DFT results

Heusler Co₂SnTi, uniaxial strain ε = +2% along [110]
functional: DFT (PBEsol)
avg. Fermi velocity vF: 2.666 10⁵ m/s
largest atomic spin magnetic moment: 1.014 Bohr magnetons
strain energy Es: 3.663 meV atom⁻¹
σ_uniaxial (tensile > 0): 4.469 GPa
experiment: unstrained Co2SnTi (Fm-3m): ordered moment 1.03 μB (for Co, Moment per Co)

SbSn (P4/mmm, tetragonal), under uniaxial strain of +1.5% in the [110] direction, other dimensions fixed
functional: DFT (PBE)
lowest optical phonon frequency at Γ (imaginary shown as negative): 17.81 cm⁻¹

Al₈Cu₃Ru (C222, orthorhombic)
functional: DFT-LDA
cell length a: 4.876 Å
unit cell dimension b: 8.389 Å
unit cell dimension c: 8.477 Å
mass density: 4.861 g/cc
average nearest-neighbor distance ⟨dNN⟩: 2.500 Å
shortest Ru nearest-neighbour distance: 2.438 Å

AsIn₃P₂ (Imm2, orthorhombic), uniaxial strain ε = +3% along [100]
functional: hybrid DFT (HSE06)
theoretical E_gap: 0.6 eV

RuNiAl2 (P4/mmm), +1% biaxial strain in the (110) plane
functional: PET-MAD-S 1.6 (machine-learned potential)
volume: 13 Å³ per atom

CaCdF₄ (P4/mmm, tetragonal)
functional: DFT (PBE)
volume: 14 Å³ per atom

ClHg₂I (I4mm, tetragonal)
functional: SevenNet-0+D3(BJ) (machine-learned potential)
remark: without LO-TO splitting
top zone-centre optical mode: 231 cm⁻¹

BiGa3Al2N6 (P3m1)
functional: DFT (PBE)
mass density: 6.089 g/cc
average nearest-neighbor distance ⟨dNN⟩: 1.973 Å
cell length a: 3.248 Å
unit cell dimension c: 16.60 Å
mean distance between the bismuth site and the 4 closest atoms: 2.368 Å

Ru6MoSi6 (P6/mmm)
functional: DFT (PBE)
volume: 14 Å³ per atom

Cd₅S₃Se₂ (R3m, rhombohedral), uniaxial strain ε = -0.75% along [0001]
functional: DFT (PBEsol)
hole eff. mass (directional harmonic avg.): 0.247 m0
strain energy Es: 0.363 meV atom⁻¹
σ_uniaxial (tensile > 0): -0.479 GPa

HfN₂Zr (P-6m2, hexagonal), P-6m2 chemical order, 50% hetero-pairs
functional: DFT (PBE)
theoretical E_gap: 0.0 eV

AsB₆N₅ (Cm, monoclinic), pressurized to 4 GPa
functional: PET-MAD-S 1.6 (machine-learned potential)
volume: 7 Å³ per atom

InGa3Al2N6 (Cm), +1% biaxial strain in the (001) plane
functional: PET-MAD-S 1.6 (machine-learned potential)
strain energy Es: 2.438 meV atom⁻¹
⟨σ∥⟩ (tension positive): 3.343 GPa

HfNbSe₆Zr (P3m1, trigonal)
functional: PBE+D3(BJ)
average DOS within approximately ±0.2 eV of the Fermi level: 0.344 states/eV per atom

Al₂GaIn₉Se₉Te₃ (P31m, trigonal), under biaxial strain of +2% in the (0001) plane
functional: MACE-MPA-0+D3(BJ) (machine-learned potential)
volume: 31 Å³ per atom

Al2AsN (P4/mmm)
functional: PBE+D3(BJ)
lowest optical phonon frequency at Γ (imaginary shown as negative): -316.2 cm⁻¹

Mn₂Ta Laves phase, under biaxial strain of +1.6% in the (0001) plane
functional: DFT (PBEsol)
average DOS within approximately ±0.4 eV of the Fermi level: 1.454 states/eV per atom
strain energy Es: 8.819 meV atom⁻¹
⟨σ∥⟩ (tension positive): 7.031 GPa

Ge₅Si₃Sn₂ (I-4m2, tetragonal)
functional: RPBE
remark: doubtful: it includes the strain energy of another functional's geometry
formation energy per atom: 0.1 eV per atom

C₂SiTi (P6₃mc, hexagonal)
functional: GW (G₀W₀@PBEsol)
theoretical E_gap: 1.7 eV

Ba₂HfTe₄ (I4/mmm, tetragonal)
functional: PET-OMat-S (machine-learned potential)
volume: 39 Å³ per atom

WMo2VS8 (Pmm2)
functional: DFT (PBE)
remark: doubtful: it includes the strain energy of another functional's geometry
formation energy per atom: -0.9 eV per atom

antiperovskite La3InN (Pm-3m), at 1 GPa
functional: PBE+D3
remark: without LO-TO splitting
top zone-centre optical mode: 315 cm⁻¹

As₂Ga₄P₃Sb (Cm, monoclinic)
functional: PBE0@PBE
theoretical E_gap: 1.1 eV

NiO₃Zr (R-3, rhombohedral)
functional: rigid-ion Morse (force field)
remark: without LO-TO splitting
top zone-centre optical mode: 789 cm⁻¹